According to GW (G0W0 from r2SCAN), Cd2TeSe [P3m1] has a calculated direct gap Eg^dir of 1.31 eV, a Z factor at the valence band edge of 0.76, a quasiparticle weight at the conduction band minimum of 0.79, a calculated band gap in the presence of spin-orbit coupling of 1.06 eV and a calculated lowest direct bandgap including spin-orbit interaction of 1.06 eV.
At the r2SCAN+rVV10 level, C3H10Cl2N2O4 [P-1] shows a calculated direct gap Eg^dir of 6.25 eV.
According to HSE06, RaReF6 [R-3m] has a calculated direct gap Eg^dir of 5.80 eV.
According to HSE06, CsTiSe2 [C2/c] has a calculated direct gap Eg^dir of 2.04 eV.
At the HSE06 level, Rb2CaPu3O12 [C2] shows a calculated direct gap Eg^dir of 2.66 eV.
According to HSE06, BiPuCl6 [R-3] has a calculated direct gap Eg^dir of 3.51 eV.
According to HSE06, Bi2NiRhO8 [P2/m] has a calculated direct gap Eg^dir of 0.98 eV.
According to HSE06, FrEuMo2O8 [P-3m1] has a calculated direct gap Eg^dir of 3.81 eV.
According to HSE06, CuInW2O8 [C2/c] has a calculated direct gap Eg^dir of 1.75 eV, a calculated band gap in the presence of spin-orbit coupling of 1.67 eV and a calculated lowest direct bandgap including spin-orbit interaction of 1.72 eV.
At the HSE06 level, Ba2LaF7 [P21/c] shows a calculated direct gap Eg^dir of 8.79 eV and a calculated band gap in the presence of spin-orbit coupling of 8.71 eV.
According to HSE06, tricadmium silicate (Cd3SiO5) [P4/nmm] has a calculated direct gap Eg^dir of 2.52 eV and a calculated band gap in the presence of spin-orbit coupling of 2.51 eV.
According to HSE06, beta-cadmium hydroxide has a calculated direct gap Eg^dir of 3.85 eV and a calculated band gap in the presence of spin-orbit coupling of 3.43 eV. When Cd(OH)2 (P-3m1) is measured, the band gap is 4.45 eV (nanostructure, 40 nm, optical absorption).
According to HSE06, CrSeBr [P3m1] has a calculated direct gap Eg^dir of 2.52 eV.
At the HSE06 level, Tl2AgUSe4 [P2/m] shows a calculated direct gap Eg^dir of 0.97 eV.
At the HSE06 level, trigonal lithium hexafluorozirconate shows a calculated direct gap Eg^dir of 9.13 eV and a calculated band gap in the presence of spin-orbit coupling of 9.02 eV.
According to HSE06, Fr3Hg2Cl7 [I4/mmm] has a calculated direct gap Eg^dir of 2.80 eV, a calculated band gap in the presence of spin-orbit coupling of 1.49 eV and a calculated lowest direct bandgap including spin-orbit interaction of 2.64 eV.
At the HSE06 level, Ca2MgWN4 [Pmn21] shows a calculated direct gap Eg^dir of 3.83 eV, a calculated band gap in the presence of spin-orbit coupling of 3.68 eV and a calculated lowest direct bandgap including spin-orbit interaction of 3.82 eV.
At the HSE06 level, kermesite (antimony oxysulfide) shows a calculated direct gap Eg^dir of 1.96 eV, a calculated band gap in the presence of spin-orbit coupling of 1.90 eV and a calculated lowest direct bandgap including spin-orbit interaction of 1.90 eV.
According to HSE06, Na2BaCaBr6 [R3] has a calculated direct gap Eg^dir of 5.73 eV, a calculated band gap in the presence of spin-orbit coupling of 5.58 eV and a calculated lowest direct bandgap including spin-orbit interaction of 5.58 eV.
At the r2SCAN level, Li2Mg5H12 [C2/m] shows a calculated direct gap Eg^dir of 2.82 eV.
At the HSE06 level, BiCuO2 [P21/m] shows a calculated direct gap Eg^dir of 2.22 eV, a calculated band gap in the presence of spin-orbit coupling of 1.75 eV and a calculated lowest direct bandgap including spin-orbit interaction of 2.14 eV.
At the HSE06 level, TbAg(C2O4)(SO4)·H2O [C2/m] (remark: 4f levels left out) shows a calculated direct gap Eg^dir of 4.67 eV.
According to HSE06, CsCeF6 [P42/m] has a calculated direct gap Eg^dir of 2.64 eV.
According to HSE06, RbAuSe [Cmcm] has a calculated direct gap Eg^dir of 2.99 eV, a calculated band gap in the presence of spin-orbit coupling of 2.55 eV and a calculated lowest direct bandgap including spin-orbit interaction of 2.88 eV.